DFT results

crystal & symmetry & system & measured & method & remark & computed band gap [eV] \\
\hline
BeSnAs2 & R3m & (11-20) surface, 6.0 Å film & - & hybrid DFT (HSE06) & doubtful: the gap is so narrow that the bands may be crossed or inverted & 0.13 \\
ordered Zr0.5Ti0.5O2 & C2/m & (100) slab, 10.3 Å thick film & bulk Zr0.5Ti0.5O2 (alloy, Pbcn): band gap 3.65 eV (diffuse reflectance at room temperature) & DFT-PBEsol & - & 1.91 \\
ordered AlSb0.5As0.5 & P-4m2 & - & - & GW (G0W0 from PBE) & - & 1.24 \\
Al5InGa2Se8 & - & sheet & - & hybrid DFT (HSE06) & - & 2.78 \\
LiFe2ZnAs2 & Pmma & (110) surface, 3.8 Å film & - & rVV10 & doubtful & 0.00 \\
ordered AlP0.5As0.5 & R3m & (11-20) slab, 11.9 Å thick film & - & HSEsol & - & 1.74 \\
rhombohedral tungsten disulfide & - & isolated sheet, thickness of 2 layers & WS2 (R3m): optical gap 2.0 eV (nanostructure, 1 layer, 295 K, photoluminescence) & DFT-PBE & - & 1.37 \\
hafnium platinum silicide (HfPtSi2) & Pmn21 & (100) slab, 4.1 Å thick film & - & DFT-PBEsol & - & 0.00 \\
ordered Zr0.25Ti0.75O2 & C222 & - & - & PBE+U & - & 2.57 \\
GeBi2Te4 & R3m & - & GeBi2Te4 (R-3m): band gap 0.23 eV & hybrid DFT (HSE06) & doubtful: the step to a band edge, which was taken from another method's bands, may not hold here & 0.44 \\
copper iodide & P3m1 & isolated sheet, thickness of 2 layers & bulk CuI (F-43m): band gap 2.95 eV & PBE+D3 & - & 2.08 \\
SrY2B2O7 & R32 & - & - & revTPSS & - & 4.21 \\
K9Te3H2F & P-3m1 & - & - & PBE0 & - & 4.60 \\
B1 lead telluride & - & - & band gap 0.3 eV (rock-salt) & mBJ & - & 1.10 \\
monoclinic nickel diphosphide & - & (001) slab, 12.1 Å thick film & bulk NiP2 (C2/c): optical gap 0.73 eV (298 K) & hybrid DFT (HSE06) & doubtful & 0.00 \\
ordered Sn0.25Ge0.75 & R3m & (11-20) slab, 6.4 Å thick hydrogen-passivated film & - & DFT (LDA) & - & 1.04 \\
delafossite PdCoO2 & - & (10-10) slab, 6.6 Å thick film & bulk PdCoO2 (delafossite, R-3m): band gap 0 eV (metallic, no gap) & DFT (r2SCAN) & - & 0.00 \\
Li3As & P6/mmm & (11-20) surface, 4.5 Å film & - & HSE06@PBE & - & 1.69 \\
In5P4As & R3m & (11-20) surface, 4.2 Å film & - & DFT-PBE & - & 1.77 \\
ordered In0.5Al0.5P0.5Sb0.5 & P3m1 & (11-20) slab, 8.5 Å thick film & - & hybrid DFT (HSE06) & - & 2.01 \\
NaCl-type calcium telluride & - & (110) slab, 11.1 Å thick film & bulk CaTe (Fm-3m): optical gap 4.1 eV & hybrid DFT (HSE06) & - & 2.09 \\
YSn3 & Pm-3m & (111) surface, 10.6 Å film & - & DFT-PBEsol & - & 0.00 \\
ruthenium niobium vanadium oxide (Ru2NbVO8) & Immm & - & - & HSE03 & - & 0.00 \\
Mg2TiGeO6 & R3 & - & - & PBE0 & - & 5.78 \\
WSSe & P-3m1 & isolated sheet, thickness of 4 layers & WSSe (P3m1): optical gap 1.9 eV (film, 1 layer, 0 K, photoluminescence) & DFT (LDA) & - & 0.73 \\
CuPt-ordered InGaSb2 & R3m & - & Ga0.5In0.5Sb (alloy, F-43m): band gap 0.34 eV & DFT-PBE & - & 0.00 \\
antimony(III) telluride & R-3m & isolated sheet, thickness of 2 layers & bulk Sb2Te3 (tetradymite, R-3m): band gap 0.3 eV (298 K) & hybrid DFT (HSE06) & - & 0.59 \\
SnSiO4 & P-421m & (100) surface, 6.8 Å film & - & PBE0@PBE & - & 4.71 \\
Si3GeSn2 & Imm2 & (100) slab, 8.2 Å thick hydrogen-passivated film & - & HSE06@PBE & - & 1.51 \\
Ti2BC & P21/m & (100) slab, 4.4 Å thick film & - & DFT-PBEsol & - & 0.00 \\
BiSbSe3 & R3m & isolated sheet, thickness of 2 layers & - & hybrid DFT (HSE06) & - & 0.69 \\
titanium nickel germanide (TiNiGe2) & Pmn21 & (110) slab, 9.8 Å thick film & - & DFT (r2SCAN) & - & 0.00 \\